{"formula": "GaAlN2", "sg": "P3m1", "xc": "GW (G0W0@PBE)", "theoretical electronic band gap [eV]": 4.3}
{"formula": "cinnabar HgTe", "sg": "P3121", "xc": "GW (G0W0@PBE)", "theoretical electronic band gap [eV]": 0.6, "measured": "HgTe (F-43m): band gap = 0 eV (a semimetal, at an unstated temperature)"}
{"formula": "WSO6", "sg": "P4mm", "xc": "r²SCAN", "theoretical electronic band gap [eV]": 1.7}
{"formula": "Ti2AlSe4", "sg": "Fd-3m", "case": "at 9 GPa", "xc": "GGA-PBEsol", "theoretical electronic band gap [eV]": 0.0}
{"formula": "wurtzite copper(I) chloride", "case": "under uniaxial strain of +1% in the [1-100] direction", "xc": "HSE", "theoretical electronic band gap [eV]": 2.4, "measured": "unstrained CuCl (phase not stated): band gap = 3.4 eV (4.2 K, direct, at liquid helium temperature)"}
{"formula": "TiRuCN", "sg": "Cm, no. 8", "xc": "GGA-PBE", "theoretical electronic band gap [eV]": 0.0}
{"formula": "SbSe2F", "sg": "Amm2", "xc": "revTPSS", "theoretical electronic band gap [eV]": 0.0}
{"formula": "InZnSiN3", "sg": "Cc", "case": "+2.4% biaxial strain in the (001) plane, other dimensions held", "xc": "HSE06@PBE", "theoretical electronic band gap [eV]": 2.6}
{"formula": "indium aluminum antimonide (In2AlSb3)", "sg": "Cm, no. 8", "case": "Cm chemical order, 39% hetero-pairs", "xc": "revTPSS", "theoretical electronic band gap [eV]": 0.5}
{"formula": "vanadium tantalum oxide (VTaO4)", "sg": "Cmc2_1, no. 36", "xc": "HSE03", "theoretical electronic band gap [eV]": 3.2}
{"formula": "magnesium zinc selenide (MgZnSe2)", "sg": "P3m1, no. 156", "case": "under biaxial strain of -0.8% in the (0001) plane", "xc": "HSE06@PBE", "theoretical electronic band gap [eV]": 2.7}
{"formula": "HfWMo2N4", "sg": "P3m1", "case": "at 5 GPa", "xc": "MS2", "theoretical electronic band gap [eV]": 0.0}
{"formula": "cubic strontium titanate", "sg": "Pm-3m, no. 221", "xc": "GW (G0W0@PBE)", "theoretical electronic band gap [eV]": 3.3, "measured": "band gap = 3.2 eV (cubic perovskite)"}
{"formula": "HfZrO4 (HZO)", "sg": "Pmmn, no. 59", "case": "under uniaxial strain of +3% in the [010] direction", "xc": "HSE06@PBE", "theoretical electronic band gap [eV]": 6.1}
{"formula": "InGaAl2As2Sb2", "sg": "Pm, no. 6", "xc": "PBE+D3(BJ)", "theoretical electronic band gap [eV]": 0.0}
{"formula": "strontium bismuth titanium oxide (SrBi2TiO6)", "sg": "P4/mmm, no. 123", "xc": "r²SCAN", "theoretical electronic band gap [eV]": 0.0}